Calculated properties

LDA run on Ni2GeSi (space group Pmm2) finished: V/N = 11.7 Å^3/atom
LAK run on MgZn2Se3 (space group Imm2, orthorhombic) finished: conduction-band effective mass = 0.18 m_0
r2SCAN+D3(BJ) run on BeIBr (space group Ima2, orthorhombic), (001) biaxial strain, ε∥ = -3.6%, ε⊥ = 0 finished: ⟨dNN⟩ = 2.254 Å, minimum first-shell distance around I = 2.400 Å, distance from iodine to the furthest atom in its first coordination sphere = 2.400 Å
PBEsol run on AlPO4 (space group I-4, tetragonal), biaxially strained by -1% in the (001) plane finished: softest optical mode frequency at q = 0 (negative if unstable) = 122.6 1/cm, relative permittivity εr (electronic contribution, averaged over directions) = 2.189, direction-averaged n(0) = 1.479, extraordinary minus ordinary refractive index = 0.006; vs experimental value: unstrained AlPO4 (P3221): electronic permittivity 2.32 (in the basal plane, optical value quoted from Weber's handbook); unstrained AlPO4 (berlinite, P3121): refractive index 1.524 (at 589 nm)
PBEsol run on Cd2AsCl (space group P3m1, trigonal), ε_[0001] = -1%, uniaxial finished: mean transverse strain ε_trans = 0.172 %
PBE run on In3AlO6 (space group R3), -1.6% uniaxial strain along [0001] finished: calculated minimum direct band gap = 1.775 eV
PET-OMat-S (machine-learned potential) run on GaAlAsSb (space group R3m), +1% biaxial strain in the (0001) plane (remark: without LO-TO splitting) finished: highest optical phonon frequency at Γ = 343 1/cm
PET-OMat-S+D3(BJ) (machine-learned potential) run on chalcopyrite CuInSe2, biaxially strained by +0.75% in the (001) plane finished: V/N = 24.4 Å^3/atom; vs experimental value: unstrained CuInSe2 (I-42d): volume 24.24 Å³/atom (diffraction)
LDA run on CdCu5O6 (space group Cm, monoclinic) finished: mass density = 6.464 g/cc, ⟨dNN⟩ = 1.923 Å, unit cell dimension a = 15.87 Å, b-axis lattice constant = 3.278 Å, c-axis lattice parameter = 5.322 Å, lattice angle β of the conventional cell = 102.5 degrees
PBE+D3(BJ) run on InGaSeTe (space group R3m, rhombohedral), biaxially strained by +1.5% in the (0001) plane finished: softest optical mode frequency at q = 0 (negative if unstable) = 40.42 1/cm
PBE run on LaLuO3 (space group P3m1, trigonal) (remark: doubtful) finished: ⟨dNN⟩ = 2.279 Å, distance from lanthanum to the furthest atom in its first coordination sphere = 2.690 Å
r2SCAN run on NiBr2 (space group P-3m1), started as octahedral (1T) finished: maximum atom-resolved spin moment = 1.503 μ_B; vs experimental value: NiBr2 (R-3m): ordered moment 2 μB (for Ni)